Computed values

Calculations on a (100) slab of Nb2TiMoC4 [I-4m2, no. 119] (4.4 Å film) with hybrid DFT (HSE06) (remark: doubtful) yield a density of states within about 0.2 eV of the Fermi level of 0.244 states/eV per atom.
Calculations on the (010) surface of CaAuInGa [Cmc21] (15.8 Å film) with r²SCAN-L yield a density of states within about 0.2 eV of the Fermi level of 0.356 states/eV per atom.
With r²SCAN+D3(BJ), we obtain for fergusonite lanthanum orthoniobate a calculated widest gap near the Fermi level of 4.254 eV and a calculated gap between filled and empty levels of 4.254 eV. When it is measured, the optical gap is 4.35 eV (from a fit that allows for excitons, at an unstated temperature, by diffuse reflectance, on a powder).
With hybrid DFT (HSE06), we obtain for a (001) slab of cupric molybdate-III (11.6 Å film) (remark: not the ground state) a calculated band gap of 2.80 eV.
Calculations on a (100) slab of Ba2SbSnP [P21/m, no. 11] (14.7 Å film) with DFT (r2SCAN) yield an ionization energy of 2.86 eV.
Calculations on a (11-20) slab of In2GaPSb2 [P3m1, no. 156] (6.5 Å film) with DFT (PBEsol) yield a calculated smallest direct gap of 0.462 eV.
Calculations on a neutral silver vacancy in Cs3AgF4 [Immm, no. 71] (32-atom cell) with r²SCAN+D3(BJ)-ATM yield a net spin moment of the cell of 1 μB and a largest spin moment on one atom of 0.461 μB.
Calculations on gallium at the germanium position (next to 3 In) in Ba3In2Ge4 [C2/m, no. 12] (1 in 12) with DFT (PBEsol) yield a density of states within about 0.4 eV of the Fermi level of 0.299 states/eV per atom.
With r²SCAN+SOC, we obtain for a neutral N interstitial in Ta4Nb4CN3 [P3m1] (48-atom cell) a density of states within about 0.4 eV of the Fermi level of 0.414 states/eV per atom.
With hybrid DFT (HSE06), we obtain for a neutral interstitial nitrogen atom in Ni4CuIn [F-43m, no. 216] (24-atom cell, from the pure elements) (remark: not the ground state; doubtful: it includes the strain energy of another functional's geometry) a defect formation energy of 1.23 eV.
Calculations on a (10-11) slab of Ag2Al3 [R-3m, no. 166] (5.1 Å film) with DFT (r2SCAN) yield a surface energy of 0.94 J/m2.
With DFT (r2SCAN), we obtain for a neutral selenium vacancy (site 2 of 3) in a sheet of WMoSSe3 (36-atom cell) (remark: doubtful) an ionization energy of 5.73 eV.
Calculations on a neutral chlorine vacancy (site 2 of 2) in Na2AgPbCl6 [R3, no. 146] (30-atom cell) with DFT (PBEsol) yield a density of states within about 0.4 eV of the Fermi level of 0.258 states/eV per atom.
Calculations on TaNbSe8 [P422] with DFT (r2SCAN) yield a density of states within about 0.2 eV of the Fermi level of 0.244 states/eV per atom.
Calculations on a (100) slab of ordered TlBr0.8I0.2 [C2/m, no. 12] (13.5 Å film) with r²SCAN-L (remark: doubtful: it includes the strain energy of another functional's geometry) yield a surface energy of 0.19 J/m2.
With hybrid DFT (HSE06), we obtain for MgZn3S2Se2 [R3m] a calculated widest gap near the Fermi level of 2.651 eV and a calculated gap between filled and empty levels of 2.651 eV.